Calculated properties

At the HSE06@PBE level, bismuth oxyselenide (Bi₂O₂Se) (I4/mmm, No. 139) (biaxially strained by -1.6% in the (001) plane) shows a computed band-gap energy of 1.42 eV.
At the DFT (LDA) level, diantimony tetroxide (SbO₂) (Fm3̄m, No. 225) (constrained to the BiO₂ lattice) shows a computed band-gap energy of 0.00 eV. Experiment gives unstrained SbO2 (Pna21) a band gap of 3.26 eV (powder, UV-vis absorption at room temperature).